Calculated properties

crystal  space group  case  theory  remark  mean atomic volume [Å³/atom]  observed
PtPdAgAl  P4mm  -  PET-OMat-S (machine-learned potential)  -  15.5  -
SrRh2P2  P3221  -  SevenNet-l3i5 (machine-learned potential)  -  18.8  -
Ga<sub>3</sub>S<sub>2</sub>Se  #2  -  rVV10  doubtful: it relaxed to a cell whose proportions differ from the given one's by over 8%  23.6  -
CoKSe<sub>2</sub>  #160  -  BLYP  -  23.1  -
GeSi<sub>4</sub>Sn  #8  -  DFT (PBEsol)  -  22.5  -
Sr2HFCl2  P-4m2  -  hybrid DFT (HSE06)  -  19.9  -
HfO2  P42/nmc  at 2.5 GPa  DFT (PBEsol)  -  10.7  HfO2 (P21/c) at ambient pressure: volume 11.53 Å³/atom (diffraction)
YGa  Cmcm  -  DFT (LDA)  -  22.4  volume 23.79 Å³/atom (diffraction)
orthorhombic indium vanadate  -  +1.6% uniaxial strain along [100]  DFT (LDA)  -  13.2  unstrained InVO4 (Cmcm): volume 13.53 Å³/atom (diffraction)
AlSn<sub>3</sub>Sr  #107  -  DFT (PBEsol)  -  28.1  -
InGa3P3Sb  P3m1  +1.6% biaxial strain in the (11-20) plane  PET-OMat-S (machine-learned potential)  -  25.0  -
MgZn3S4  P-43m  -1.5% biaxial strain in the (001) plane  PET-MAD-S 1.6 (machine-learned potential)  -  20.1  -
SSeTlY  #187  -  DFT (LDA)  -  25.3  -
CN<sub>2</sub>Nb<sub>4</sub>Si  #25  -  HISS  -  12.2  -
CdCs<sub>2</sub>O<sub>4</sub>Zr  #82  -  DFT (PBEsol)  -  21.3  -
CdMg<sub>3</sub>SSe<sub>2</sub>Te  #8  -  DFT (PBEsol)  -  27.3  -